Computed values

At the PBEsol level, NiAg$_{2}$ (space group Immm) shows a volume per atom of 14.5 Å³/atom.

At the PBE level, α-cristobalite SiO2 (space group P41212) shows a volume per atom of 15.2 Å³/atom. Experiment gives it a volume of 14.27 Å³/atom (diffraction).

At the PET-OMat-S (machine-learned potential) level, InGaAlSb$_{3}$ (space group Imm2) (+2% biaxial strain in the (100) plane) shows a volume per atom of 33.1 Å³/atom.

At the PET-OMat-S (machine-learned potential) level, Nb$_{2}$Si$_{2}$Ge$_{3}$C (space group Fmm2) shows a volume per atom of 17.7 Å³/atom.

At the rigid-ion Morse (force field) level, SrCaTi2O6 (space group I-42m) (+1% uniaxial strain along [110]) shows a volume per atom of 11.8 Å³/atom.

At the PBEsol level, Pb$_{2}$GaNbO$_{6}$ (space group Amm2) shows a volume per atom of 12.7 Å³/atom.

At the EAM (force field) level, NiAl$_{5}$ (space group Amm2) (remark: doubtful: it relaxed to a cell whose proportions differ from the given one's by over 8%) shows a volume per atom of 16.1 Å³/atom.

According to SevenNet-l3i5+D3(BJ) (machine-learned potential), Ga$_{4}$TeSe$_{2}$S (space group P3m1) (+0.5% uniaxial strain along [11-20]) has a volume per atom of 25.5 Å³/atom.